Simulation summary

At the r²SCANh level, Sn2TaNb(PO4)6 (R3) shows a volume of 14 Å³ per atom.

At the r²SCAN+rVV10 level, SrPbO2 (P21/m) shows a volume of 17 Å³ per atom.

At the DFT-r2SCAN level, SmTiGe (P4/nmm) shows a volume of 22 Å³ per atom. In the lab, it shows a volume of 21.45 Å³/atom (diffraction).

At the DFT-r2SCAN level, MnCo₂ (P3̄m1, no. 164) shows a volume of 12 Å³ per atom.

At the r²SCAN+rVV10 level, CuHg₂BSe₄ (I4̄2m, no. 121) shows a volume of 22 Å³ per atom.

According to DFT-r2SCAN, YRhSi₂ (Cmcm, no. 63) has a volume of 18 Å³ per atom.

At the DFT-r2SCAN level, Ba₃PtZn₂ (Pnma, no. 62) shows a volume of 34 Å³ per atom.

At the DFT-r2SCAN level, ordered K₀.₅Na₀.₅Cl (R3̄m, no. 166) shows a volume of 26 Å³ per atom.

At the DFT-r2SCAN level, CaGeO₃ wollastonite shows a volume of 15 Å³ per atom. As measured, it has a volume of 14.31 Å³/atom (diffraction).

At the r²SCAN+rVV10 level, PaScRu₂ (Fm3̄m, no. 225) shows a volume of 18 Å³ per atom.

At the DFT-r2SCAN level, Hf₃Pd₄P₃ (Pnma, no. 62) shows a volume of 16 Å³ per atom. Measurements on Hf3Pd4P3 (Pnma) find a volume of 15.40 Å³/atom (295 K, diffraction).

According to DFT-r2SCAN, pyrochlore Lu₂Hf₂O₇ (Fd3̄m, no. 227) has a volume of 13 Å³ per atom.

At the r²SCAN+rVV10 level, CaY₃ (P6̄m2, no. 187) shows a volume of 35 Å³ per atom.

According to DFT-r2SCAN, Mn₂Al₃ (P4₁32, no. 213) has a volume of 14 Å³ per atom.

At the DFT-r2SCAN level, Co₄Ga₃Ge (R3, no. 146) shows a volume of 12 Å³ per atom.

At the DFT-r2SCAN level, Y₄ScN₄ (I4/m, no. 87) shows a volume of 16 Å³ per atom.